First-principles data

Compound  Space group  Case  measured  Method  Remark  Result
1T-platinum(IV) selenide  P-3m1, #164  -  -  r²SCAN+D3(BJ)  -  average DOS within approximately ±0.2 eV of the Fermi level 0.159 states/eV per atom; average Fermi velocity 3.381 10⁵ m/s
tetragonal NbNi  P4/mmm, #123  same cell size and shape as NbPd  -  AM05  -  average DOS within approximately ±0.2 eV of the Fermi level 0.988 states/eV per atom; average Fermi velocity 3.904 10⁵ m/s; maximum spin magnetic moment on a single atom 0.000 Bohr magnetons
CrO2Cl2  P21  at 1 GPa  -  HSE06+D3  -  lattice constant a 6.316 Å; lattice constant b 4.863 Å; lattice parameter c 6.998 Å; theoretical density 2.494 g/cm3; average nearest-neighbour interatomic distance 1.765 Å; shortest bond length from O to its first coordination sphere 1.550 Å
orthorhombic V2MoO8  Cmm2, #35  -  -  DFT-HSE06  -  calculated band gap 2.06 eV
rock-salt ZnO  Fm-3m  -0.75% uniaxial strain along [001]  unstrained ZnO (P63mc): volume 11.80 Å³/atom (diffraction)  LDA+U  -  volume per atom 8.8 A^3/atom
orthorhombic K2TlBr3  Immm, #71  -  -  mBEEF  -  ΔHf -1.72 eV atom⁻¹
orthorhombic ZnSnSCl2  Cmcm, #63  -0.8% strain applied along the [001] axis  -  rev-vdW-DF2  -  volume per atom 22.4 A^3/atom
trigonal Ni2Al3  P-3m1, #164  same cell size and shape as Rh2Al3  -  TPSS  -  calculated band gap 0.00 eV
monoclinic elemental silicon (Si)  C2/m, #12  -  Si (Fd-3m): highest zone-centre phonon 520 cm⁻¹ (Raman scattering)  DFT (LDA)  without LO-TO splitting  maximum zone-center phonon frequency (no LO-TO splitting) 543 cm⁻¹
cubic Laves phase TiCr2  -  12 GPa  -  DFT-PBEsol  -  average DOS within approximately ±0.2 eV of the Fermi level 0.525 states/eV per atom
tetragonal ZrCoGe2  P4/nmm, #129  -  -  HSEsol  -  average DOS within approximately ±0.2 eV of the Fermi level 0.308 states/eV per atom
triclinic C10H14MgN4O8  P-1, #2  3 GPa  C10H14MgN4O8 (P-1) at ambient pressure: volume 9.69 Å³/atom (293 K, diffraction)  r²SCAN+D3(BJ)  -  volume per atom 8.0 A^3/atom
orthorhombic cupric chromate (CuCrO4)  Cmcm, #63  -  -  PBEsol+DMFT  -  long-time d-shell moment in the paramagnet (maximum over sites) 0.880 Bohr magnetons; max. d-shell μ_inst 1.674 Bohr magnetons
orthorhombic CdHg4SeTe4  Imm2, #44  -  -  SOGGA  -  volume per atom 32.9 A^3/atom
triclinic Zr6RuC  P-1, #2  -  -  DFT-HSE06  -  ΔHf -0.40 eV atom⁻¹
trigonal Na2SrSe2  P-3m1, #164  -  -  DFT-PBEsol  -  electron band mass 0.22 mₑ